Within r²SCAN, ZrTi2SnS8 (space group C2/m) (+4.5% shear, axes [010] and [001]) is found to have a N(E) within ~0.4 eV of EF of 0.126 states/eV per atom, a strain energy of 2.776 meV per atom and a σ_shear of 0.899 GPa.
Within SCAN, In2Al10AsP7Sb4 (space group Cm) (remark: doubtful: it includes the strain energy of another functional's geometry) is found to have an E_f of -0.41 eV per atom.
Within rev-vdW-DF2, simple cubic P is found to have a volume per atom of 14.6 Å^3/atom. Measurements on P (Cmce) find a volume of 19.03 Å³/atom (293 K, diffraction).
MnNiZn6 (space group I4/mmm) (pressure: 6 GPa) was studied in MGGAC, where its net magnetization equals 0.00 μB/atom.
CdLi2SiTe4 (space group I-42m) was studied in GGA-PBEsol, where its elastic modulus C33 equals 35.84 GPa, its elastic modulus C44 equals 8.87 GPa, its ν (Hill average) equals 0.348, its longitudinal wave velocity of the polycrystalline aggregate equals 3.060 km/s, its aggregate shear-wave velocity VS equals 1.477 km/s and its elastic Debye temperature θD equals 159.5 K.
Within r²SCAN, Al3NbMo4 (space group P4/mmm) is found to have a lattice parameter along the a axis of 4.678 angstrom, a lattice constant c of 5.755 angstrom, a crystal density of 7.353 g cm⁻³, a mean NN distance of 2.637 angstrom, a minimum first-shell distance around Al of 2.657 angstrom and a longest center-to-vertex distance in the Al coordination polyhedron of 2.878 angstrom.
Within MS-PBEl, LuInCr2O8 (space group P-3m1) (remark: doubtful) is found to have an electron effective mass of 1.57 m0.
Zr2Ti3Ge4 (space group P21/c) was studied in GGA-PBEsol, where its E_f equals -0.92 eV per atom.
Within DD-RSH-CAM, Sr2Sc2O5 (space group P4/mmm) is found to have a computed VBM–CBM gap of 4.81 eV.
Ti2CuAl2 (space group R3m) (+2% uniaxial strain along [0001], other dimensions held) was studied in PET-OMAD-S (machine-learned potential), where its strain energy equals 3.979 meV per atom and its axial stress under uniaxial loading (tensile positive) equals 3.877 GPa.
Nb7Cu (space group I4/mmm) was studied in PET-OMat-S (machine-learned potential), where its E_f equals 0.08 eV per atom.
LiBGeO4 (space group I-4) ((110)-plane biaxial strain: +1%, cell clamped out of plane) was studied in GGA-PBEsol, where its strain energy equals 1.005 meV per atom and its average in-plane stress (tensile positive) equals 2.168 GPa.